{"compound": "In3Ga2AlAs6", "space_group": "P-4m2, no. 115", "method": "PBEsol", "remark": "without LO-TO splitting", "highest zone-center phonon [cm⁻¹]": 355}
{"compound": "S", "space_group": "P3121, no. 152", "method": "LDA", "remark": "without LO-TO splitting", "highest zone-center phonon [cm⁻¹]": 437, "observed": "S (Fddd): highest zone-centre phonon = 477 cm⁻¹ (the highest of the modes with A_g symmetry, below 20 K, by vibrational spectroscopy)"}
{"compound": "Cu2MnHfS4", "space_group": "I-42m", "method": "MACE-MPA-0 (machine-learned potential)", "remark": "not the ground state; without LO-TO splitting", "highest zone-center phonon [cm⁻¹]": 358}
{"compound": "KSn2AsBr2", "space_group": "P-6m2, no. 187", "system": "+2.4% [0001]/[11-20] shear strain", "method": "PBEsol", "remark": "without LO-TO splitting", "highest zone-center phonon [cm⁻¹]": 162}
{"compound": "AlB2-type ZrB2", "space_group": "P6/mmm", "system": "-3.6% biaxial strain in the (0001) plane, other dimensions held", "method": "PBE", "remark": "without LO-TO splitting", "highest zone-center phonon [cm⁻¹]": 903}
{"compound": "K5AgS3", "space_group": "P-62m, no. 189", "system": "+1.5% (0001) biaxial strain", "method": "PBEsol", "remark": "without LO-TO splitting", "highest zone-center phonon [cm⁻¹]": 249}
{"compound": "Ba2TiPbO6", "space_group": "Fm-3m, no. 225", "method": "MACE-MPA-0 (machine-learned potential)", "remark": "without LO-TO splitting", "highest zone-center phonon [cm⁻¹]": 691}
{"compound": "B2 ScAl", "space_group": "Pm-3m", "system": "+2.4% biaxial strain in the (001) plane, other dimensions held", "method": "PET-OMAD-S (machine-learned potential)", "remark": "without LO-TO splitting", "highest zone-center phonon [cm⁻¹]": 271}
{"compound": "Rh3Si2", "space_group": "P-3m1, no. 164", "system": "-2% (0001) biaxial strain", "method": "PBEsol", "remark": "without LO-TO splitting", "highest zone-center phonon [cm⁻¹]": 399}
{"compound": "CaSrO4", "space_group": "I422, no. 97", "method": "PBEsol", "remark": "without LO-TO splitting", "highest zone-center phonon [cm⁻¹]": 875}
{"compound": "Cs2LiBiCl6", "space_group": "P4/mmm", "method": "PET-OMat-S (machine-learned potential)", "remark": "without LO-TO splitting", "highest zone-center phonon [cm⁻¹]": 244}
{"compound": "Al2B3N2P3", "space_group": "Cm, no. 8", "method": "MACE-MPA-0 (machine-learned potential)", "remark": "without LO-TO splitting", "highest zone-center phonon [cm⁻¹]": 702}